Formula & Space group & Case & Functional & Atomic volume [Å3/atom] & experimental value \\
\hline
Na2LaLuS4 & C2/m, no. 12 & - & PBE & 24 & - \\
1T-PtSe2 & P-3m1, no. 164 & +1% biaxial strain in the (0001) plane & LDA & 19 & unstrained PtSe2 (P-3m1): volume = 20.18 Å³/atom (diffraction) \\
InB3N3P & Pmm2 & - & r²SCAN+D3(BJ) & 12 & - \\
Chevrel-phase LiMo6Se8 & - & +3% uniaxial strain along [1-100] & PET-OMat-S (machine-learned potential) & 21 & - \\
Sc6FeTe2 & P-62m & - & PBEsol & 21 & - \\
Na3TaS4 & I-43m, no. 217 & - & r²SCAN & 23 & - \\
NbWO4 & Cmmm & +1.6% biaxial strain in the (001) plane & AM05 & 12 & - \\
Pt3In5Al & P3m1, no. 156 & - & PBEsol & 21 & - \\
La3MnO6 & Cmc21 & - & PBE+U & 16 & - \\
PtCu2 & C2/m, no. 12 & +2% biaxial strain in the (001) plane & MEAM (force field) & 13 & - \\
Pb2NiN2 & I4/mmm & - & MACE-MPA-0 (machine-learned potential) & 17 & - \\
ordered HgS0.6Se0.4 & Cm, no. 8 & - & PBEsol & 27 & - \\
NaCu7O4 & C2/m, no. 12 & - & PBE & 14 & - \\
ordered Ta0.5Nb0.5WO4 & Pm, no. 6 & - & r²SCAN & 11 & - \\
Li6CS & P-6m2, no. 187 & - & MACE-MPA-0 (machine-learned potential) & 12 & - \\
FePt2Ni & P4/mmm & - & MACE-MPA-0 (machine-learned potential) & 14 & - \\
K2TaNbO6 & Pm & -1.5% biaxial strain in the (001) plane & PET-MAD-S 1.6+D3(BJ) (machine-learned potential) & 13 & - \\
Fe4Co5Pt & Cmmm, no. 65 & - & PET-OMat-S (machine-learned potential) & 12 & - \\
RuNiGe2 & P21, no. 4 & - & SevenNet-0 (machine-learned potential) & 14 & - \\
ordered In0.75Ga0.25Te & P3m1, no. 156 & - & r²SCAN+D3(BJ) & 34 & - \\
TiPtSi & F-43m, no. 216 & - & PBEsol & 17 & - \\
ZrMoN2 & R-3m, no. 166 & at 10 GPa & PBEsol & 10 & - \\
ordered MgS0.5Se0.5 & P-4m2, no. 115 & - & LDA & 24 & - \\
Bi2S2Te & I41md, no. 109 & - & rev-vdW-DF2 & 32 & - \\
2H-SnS2 & P-3m1 & - & PBE+D3(BJ) & 23 & - \\
Ni3Fe & I4/mmm & - & SevenNet-l3i5 (machine-learned potential) & 11 & Ni3Fe (Pm-3m): volume = 11.14 Å³/atom (diffraction) \\
Sr3CdIrO6 & R-3c, no. 167 & +1.6% biaxial strain in the (0001) plane & LDA & 14 & - \\
cubic perovskite BaTiO3 & - & -1.5% biaxial strain in the (110) plane & PBEsol & 12 & unstrained BaTiO3 (Pm-3m): volume = 13.61 Å³/atom (diffraction) \\
MgHg2Zn2S5 & Imm2 & - & r²SCAN & 23 & - \\
LaSi2 & P4132, no. 213 & - & revTPSS & 22 & - \\
PbSnSeTe & P4/mmm, no. 123 & -1.5% biaxial strain in the (001) plane & PBE & 31 & - \\
dhcp Al & P63/mmc, no. 194 & at 6 GPa & optB88-vdW & 16 & Al (Fm-3m) at ambient pressure: volume = 16.41 Å³/atom (diffraction) \\